DFT results

Crystal & Space group & Theory & Remark & K/G & Longitudinal speed of sound [km s⁻¹] & Shear sound velocity [km s⁻¹] & Mean sound speed [km s⁻¹] & Debye characteristic temperature [K] & Minimum lattice thermal conductivity [W/(m·K)] & experimental value \\
\hline
Ga$_{2}$Ni$_{4}$ZrHf & P$\bar{6}$m2, hexagonal & r²SCAN & metallic, and in good metals electrons carry most of the heat & 2.31 & 5.34 & 2.80 & 3.13 & 384 & 1.0 & - \\
Eu$_{2}$P$_{3}$O$_{10}$ & Cm, monoclinic & r²SCAN & metallic, and in good metals electrons carry most of the heat & 2.04 & 5.25 & 2.86 & 3.19 & 407 & 1.1 & - \\
Zr$_{2}$ON$_{2}$ & P1, triclinic & r²SCAN & - & 2.13 & 7.73 & 4.15 & 4.64 & 587 & 1.6 & - \\
Zn$_{7}$CaO$_{8}$ & P3m1, trigonal & r²SCAN & - & 3.84 & 5.92 & 2.60 & 2.94 & 378 & 1.2 & - \\
Cu$_{3}$CoTi$_{8}$ & P4/mmm, tetragonal & r²SCAN & metallic, and in good metals electrons carry most of the heat & 2.17 & 6.13 & 3.28 & 3.66 & 442 & 1.2 & - \\
BiSn$_{3}$Zn$_{4}$Sr$_{2}$ & P$\bar{4}$m2, tetragonal & r²SCAN & metallic, and in good metals electrons carry most of the heat & 2.66 & 3.39 & 1.70 & 1.90 & 193 & 0.44 & - \\
SnMg & R$\bar{3}$m, rhombohedral & r²SCAN & metallic, and in good metals electrons carry most of the heat & 2.11 & 4.04 & 2.18 & 2.43 & 251 & 0.56 & - \\
AlMoCo$_{2}$ & P4/mmm, tetragonal & r²SCAN & metallic, and in good metals electrons carry most of the heat & 1.41 & 6.40 & 3.87 & 4.28 & 551 & 1.5 & - \\
Zn$_{2}$MnSr$_{2}$As$_{2}$O$_{2}$ & I4/mmm, tetragonal & r²SCAN & metallic, and in good metals electrons carry most of the heat & 1.70 & 4.78 & 2.74 & 3.05 & 348 & 0.84 & Debye temperature 252 K (polycrystal, calorimetric, T^3 term of heat capacity) \\
Zn$_{9}$Ti$_{2}$Zr & R$\bar{3}$m, rhombohedral & r²SCAN & metallic, and in good metals electrons carry most of the heat & 1.68 & 5.40 & 3.11 & 3.45 & 417 & 1.1 & - \\
MgAg$_{2}$GeTe$_{4}$ & I$\bar{4}$2m, tetragonal & r2SCAN+rVV10 & - & 3.44 & 3.39 & 1.55 & 1.75 & 165 & 0.36 & - \\
ordered CdTe$_{0.875}$Se$_{0.125}$ & F$\bar{4}$3m, cubic & r2SCAN+rVV10 & - & 3.21 & 3.28 & 1.54 & 1.73 & 160 & 0.34 & - \\